First-principles data

Q: What does MACE-MPA-0 (machine-learned potential) give for tungsten phosphide [P6̄m2]?
A: The G_VRH is 131.6 GPa, the Young's modulus E in the Hill approximation is 346.2 GPa, the elastic stiffness coefficient c11 is 422.6 GPa, the elastic stiffness coefficient c12 is 217.0 GPa, the elastic stiffness coefficient c13 is 243.0 GPa and the elastic stiffness coefficient c33 is 611.4 GPa.

Task: estimate the DFT-PBEsol result for ordered In₀.₅Sc₀.₅N [Cm].
Answer: G_VRH 44.47 GPa, Young's modulus E in the Hill approximation 120.5 GPa, isotropic Poisson ratio (VRH) 0.355, isotropic aggregate VP 6.119 km/s and aggregate shear-wave velocity VS 2.899 km/s

Q: What does DFT-PBE give for silica [P4₂/mnm] (in the unit cell of GeO₂) (remark: doubtful)?
A: The G_VRH is 84.35 GPa, the Young's modulus E in the Hill approximation is 177.8 GPa, the isotropic Poisson ratio (VRH) is 0.054, the isotropic aggregate VP is 7.231 km/s, the aggregate shear-wave velocity VS is 4.965 km/s and the ΘD (elastic) is 754.2 K.
In the lab, unstrained SiO2 (amorphous) shows a Debye temperature of 498.5 K (298 K, from elastic constants, ultrasonic pulse). In the lab, unstrained SiO2 (amorphous, fused quartz) shows a shear modulus of 31.2 GPa (298 K). In the lab, unstrained SiO2 (amorphous, vitreous silica) shows a transverse speed of sound of 3750 m/s (ultrasonics). In the lab, unstrained SiO2 (amorphous, vitreous) shows a Young's modulus of 73 GPa (298 K) and a Poisson's ratio of 0.17 (298 K). In the lab, unstrained SiO2 (quartz, P3121) shows a longitudinal speed of sound of 5970 m/s (mean over crystal orientations).

Q: What does SevenNet-l3i5 (machine-learned potential) give for TiCuSb [P6₃/mmc]?
A: The G_VRH is 31.14 GPa, the Young's modulus E in the Hill approximation is 86.66 GPa, the elastic stiffness coefficient c11 is 190.8 GPa, the elastic stiffness coefficient c12 is 151.4 GPa, the elastic stiffness coefficient c13 is 99.84 GPa and the elastic stiffness coefficient c33 is 149.9 GPa.

Task: estimate the MEAM (force field) result for MnFe₂ [Fmmm].
Answer: G_VRH 74.25 GPa, Young's modulus E in the Hill approximation 193.2 GPa, isotropic Poisson ratio (VRH) 0.301, isotropic aggregate VP 5.797 km/s, aggregate shear-wave velocity VS 3.094 km/s and ΘD (elastic) 450.8 K

Q: What does MACE-MPA-0 (machine-learned potential) give for PtNi3SiGe3 [Pm]?
A: The G_VRH is 57.33 GPa and the Young's modulus E in the Hill approximation is 151.3 GPa.

Task: estimate the DFT-PBEsol result for InB₃Sb₄ [P4̄3m] (remark: doubtful).
Answer: G_VRH 48.42 GPa, Young's modulus E in the Hill approximation 120.7 GPa, elastic stiffness coefficient c11 131.9 GPa, elastic stiffness coefficient c12 53.04 GPa, elastic stiffness coefficient c44 55.53 GPa and isotropic Poisson ratio (VRH) 0.246

Q: What does MACE-MPA-0 (machine-learned potential) give for BAlP2 [P-4m2]?
A: The G_VRH is 41.82 GPa, the Young's modulus E in the Hill approximation is 106.8 GPa, the elastic stiffness coefficient c11 is 127.6 GPa, the elastic stiffness coefficient c12 is 30.82 GPa, the elastic stiffness coefficient c13 is 64.90 GPa and the elastic stiffness coefficient c33 is 165.5 GPa.

Task: estimate the PET-OMat-S+D3(BJ) (machine-learned potential) result for Cu₂BiSbS₄ [P2₁/m].
Answer: G_VRH 25.87 GPa, Young's modulus E in the Hill approximation 68.10 GPa, isotropic Poisson ratio (VRH) 0.316, isotropic aggregate VP 4.042 km/s, aggregate shear-wave velocity VS 2.096 km/s and ΘD (elastic) 254.6 K

Task: estimate the MACE-MPA-0 (machine-learned potential) result for ordered Ga₀.₅Al₀.₅P₀.₅Sb₀.₅ [Pmm2] (in the unit cell of GaAlAsSb).
Answer: G_VRH 30.79 GPa and Young's modulus E in the Hill approximation 75.48 GPa

Q: What does PET-OMat-S (machine-learned potential) give for Cd4S2SeTe [P3m1]?
A: The G_VRH is 14.93 GPa, the Young's modulus E in the Hill approximation is 40.33 GPa, the elastic stiffness coefficient c11 is 65.74 GPa, the elastic stiffness coefficient c12 is 36.36 GPa, the elastic stiffness coefficient c13 is 31.04 GPa and the elastic stiffness coefficient c33 is 75.61 GPa.

Task: estimate the DFT-PBEsol result for LaScP [I4/mmm].
Answer: G_VRH 29.94 GPa, Young's modulus E in the Hill approximation 79.20 GPa, elastic stiffness coefficient c11 113.5 GPa, elastic stiffness coefficient c12 49.16 GPa, elastic stiffness coefficient c13 55.86 GPa and elastic stiffness coefficient c33 121.8 GPa

Task: estimate the DFT-PBEsol result for In₂AlP₃ [I4̄m2].
Answer: G_VRH 35.70 GPa, Young's modulus E in the Hill approximation 91.85 GPa, elastic stiffness coefficient c11 127.6 GPa, elastic stiffness coefficient c12 32.47 GPa and elastic stiffness coefficient c13 55.87 GPa

Q: What does DFT-PBE give for alpha-tin [Fd3̄m]?
A: The G_VRH is 21.17 GPa, the Young's modulus E in the Hill approximation is 53.22 GPa, the elastic stiffness coefficient c11 is 56.71 GPa, the elastic stiffness coefficient c12 is 26.38 GPa, the elastic stiffness coefficient c44 is 26.48 GPa and the isotropic Poisson ratio (VRH) is 0.257.
In experiments on Sn (Fd-3m), the C11 is 69 GPa (gray tin, 300 K), the C12 is 29.3 GPa (gray tin) and the C44 is 32 GPa (inelastic neutron scattering data). In experiments on Sn (I41/amd), the shear modulus is 19 GPa (single crystal). In experiments on Sn (β (white), I41/amd), the Poisson's ratio is 0.332. In experiments on Sn (β, I41/amd), the Young's modulus is 54 GPa.

Q: What does PET-OMat-S+D3(BJ) (machine-learned potential) give for InGa₅P₆ [Cm]?
A: The G_VRH is 44.56 GPa, the Young's modulus E in the Hill approximation is 112.3 GPa, the isotropic Poisson ratio (VRH) is 0.260, the Vickers hardness (empirical model) is 6.728 GPa, the isotropic aggregate VP is 5.671 km/s and the aggregate shear-wave velocity VS is 3.230 km/s.

Task: estimate the MACE-MPA-0 (machine-learned potential) result for In₆PAs₅ [Pm].
Answer: G_VRH 21.81 GPa, Young's modulus E in the Hill approximation 57.84 GPa, isotropic Poisson ratio (VRH) 0.326, Vickers hardness (empirical model) 3.293 GPa, isotropic aggregate VP 4.032 km/s and aggregate shear-wave velocity VS 2.049 km/s

Task: estimate the DFT-PBEsol result for TlAlPAs [R3m].
Answer: G_VRH 31.67 GPa, Young's modulus E in the Hill approximation 81.35 GPa, elastic stiffness coefficient c11 112.9 GPa, elastic stiffness coefficient c12 42.46 GPa, elastic stiffness coefficient c13 34.04 GPa and elastic stiffness coefficient c33 118.7 GPa

Q: What does DFT-PBEsol give for CuAu-ordered GaP₀.₅As₀.₅ [P4̄m2]?
A: The G_VRH is 47.99 GPa, the Young's modulus E in the Hill approximation is 119.2 GPa, the elastic stiffness coefficient c11 is 150.1 GPa, the elastic stiffness coefficient c12 is 26.59 GPa and the elastic stiffness coefficient c13 is 54.31 GPa.

Q: What does PET-MAD-S 1.6+D3(BJ) (machine-learned potential) give for YIn₂GaN₄ [Cm]?
A: The G_VRH is 47.86 GPa, the Young's modulus E in the Hill approximation is 128.6 GPa, the isotropic Poisson ratio (VRH) is 0.344, the isotropic aggregate VP is 5.720 km/s, the aggregate shear-wave velocity VS is 2.790 km/s and the ΘD (elastic) is 378.4 K.

Q: What does DFT (LDA) give for LiHgP [F4̄3m] (remark: doubtful)?
A: The G_VRH is 36.32 GPa, the Young's modulus E in the Hill approximation is 92.02 GPa, the elastic stiffness coefficient c11 is 104.0 GPa, the elastic stiffness coefficient c12 is 46.68 GPa, the elastic stiffness coefficient c44 is 42.58 GPa and the isotropic Poisson ratio (VRH) is 0.267.

Q: What does Stillinger-Weber (force field) give for Zn3SeTe2 [C222]?
A: The G_VRH is 27.76 GPa, the Young's modulus E in the Hill approximation is 73.32 GPa, the Γ-point frequency of the computational cell's topmost phonon branch is 308.3 cm⁻¹ and the relative energy vs. I4̄m2 ordering is -3.624 meV atom⁻¹.

Q: What does DFT-PBEsol give for ordered Mg₀.₅Zn₀.₅O [R3̄m]?
A: The G_VRH is 85.97 GPa, the Young's modulus E in the Hill approximation is 221.3 GPa and the ΔE relative to Pmm2 is -21.89 meV atom⁻¹.

Q: What does PET-OMat-S (machine-learned potential) give for NbP [I41md]?
A: The G_VRH is 107.6 GPa, the Young's modulus E in the Hill approximation is 269.2 GPa, the elastic stiffness coefficient c11 is 314.1 GPa, the elastic stiffness coefficient c12 is 149.2 GPa, the elastic stiffness coefficient c13 is 116.1 GPa and the elastic stiffness coefficient c33 is 251.7 GPa.
Measurements on NbP (I41md) find a C11 of 350 GPa (tetragonal non-centrosymmetric, single crystal, 77 K, ultrasound pulse-echo) and a C33 of 280 GPa (tetragonal, 1.8 K, ultrasound pulse-echo with density).

Q: What does MACE-MPA-0 (machine-learned potential) give for RuPd₂NiGe₄ [Pm]?
A: The G_VRH is 44.33 GPa and the Young's modulus E in the Hill approximation is 118.8 GPa.